First-principles data

ZrPd3Si5 (Imm2) | PBEsol | mean atomic volume 16.8 Å^3/atom
CsPbBr3 (caesium lead bromide) (P4/mbm), -1.2% isotropic strain within the (001) plane | HSE06 | mean atomic volume 40.6 Å^3/atom; vs experiment: unstrained CsPbBr3 (Pnma): volume = 39.83 Å³/atom (diffraction)
SiH4 (silicon tetrahydride) (I-43m), -1.6% isotropic strain within the (111) plane | r²SCAN+rVV10 | mean atomic volume 12.4 Å^3/atom
Zn4CdS3Se2 (R3m) | r2SCAN | mean atomic volume 18.0 Å^3/atom
Bi2Sb4O8BrCl (I4/mmm) | PBEsol | mean atomic volume 16.3 Å^3/atom
Si5C3 (P-4m2), at a pressure of 6 GPa | non-SCC DFTB (tight binding) | mean atomic volume 13.2 Å^3/atom
CoW5Nb4 (P4/mmm) | r2SCAN | mean atomic volume 16.2 Å^3/atom
C6H3Cl3 (C2/c), -1.6% isotropic strain within the (001) plane | r²SCAN+D3(BJ) | mean atomic volume 14.2 Å^3/atom